DFT results

| Compound | Space group | System | Theory | V/N [A^3/atom] | lab value |
|---|---|---|---|---|---|
| In$_3$Ga$_2$Al$_2$As$_7$ | I$\bar{4}$m2 | - | PET-MAD-S 1.6+D3(BJ) (machine-learned potential) | 25 | - |
| TiTaCu$_2$Ge$_4$ | P4mm | - | PET-OMat-S (machine-learned potential) | 15 | - |
| CsK2TlCl4 | P2/m | +0.8% biaxial strain in the (001) plane | r²SCAN | 35 | - |
| La4C4S3O | Cm | - | GGA-PBEsol | 21 | - |
| ZrAlSe | P4/nmm | - | SCAN | 20 | - |
| Ru$_2$CuZn | P4mm | - | GGA-PBEsol | 13 | - |
| CuAu-type InGaAs$_2$ | - | under uniaxial strain of +3% in the [001] direction | MS2 | 26 | - |
| CdZnIn4O8 | R3m | - | GGA-PBEsol | 13 | - |
| Cs2TeI4 | I4/mmm | - | r²SCAN+D4 | 52 | - |
| Ta2Si3C4Ge | I-4m2 | -4.5% biaxial strain in the (110) plane | HSE | 13 | - |
| KTlLi$_4$Nb$_2$S$_8$ | Pm | - | PBE0 | 29 | - |
| Sr$_2$SnSiO$_6$ | P2$_1$ | - | r²SCAN | 15 | - |
| HfSn$_3$SSe$_7$ | P3m1 | - | r²SCAN+D3(BJ) | 26 | - |
| BeCd$_3$Se$_2$Te$_2$ | Pmm2 | - | HSE | 29 | - |
| SrMg$_4$S$_3$O$_2$ | Cm | - | GGA-PBEsol | 16 | - |
| In$_3$B$_3$As$_4$Sb$_2$ | P3m1 | - | r²SCAN | 23 | - |
| w-BN | P63mc | -0.5% biaxial strain in the (11-20) plane | PET-OMat-S (machine-learned potential) | 6 | unstrained BN (F-43m): volume 5.91 Å³/atom (diffraction) |
| InAg$_2$Bi | Pmmn | - | GGA-PBEsol | 23 | - |
| Mg$_3$Zn$_3$S$_4$Se$_2$ | P3m1 | - | GGA-PBEsol | 22 | - |
| InNi$_2$Ga | P4/mmm | - | r²SCAN | 14 | - |
| WTaGe$_2$Si$_2$ | Cm | - | GGA-PBEsol | 15 | - |
| CsRb$_2$I$_3$ | P$\bar{3}$m1 | - | N12 | 54 | - |
| Sc$_2$SiGe | Amm2 | - | r²SCAN | 19 | - |
| Heusler ZrRu$_2$Sn | - | +0.5% isotropic strain within the (001) plane | HSE | 17 | - |
| In7P6As | R3m | - | GGA-PBEsol | 26 | - |
| SrMg$_5$Bi$_4$ | P$\bar{3}$m1 | - | PET-OMAD-S (machine-learned potential) | 29 | - |
| Cd3Sn3Se2Te4 | C2/m | - | MS-B86bl | 28 | - |
| CaLaNi2Si4 | Amm2 | - | HSE | 17 | - |
| YbAgRuSi$_2$ | F222 | - | HSE | 17 | - |
| Hg2Zn3STe4 | R3m | - | PET-OMAD-S+D3(BJ) (machine-learned potential) | 28 | - |
| KNa$_2$P | Immm | - | PET-OMat-S (machine-learned potential) | 24 | - |
| Nb2Ru5Ir | Amm2 | - | BEEF-vdW | 15 | - |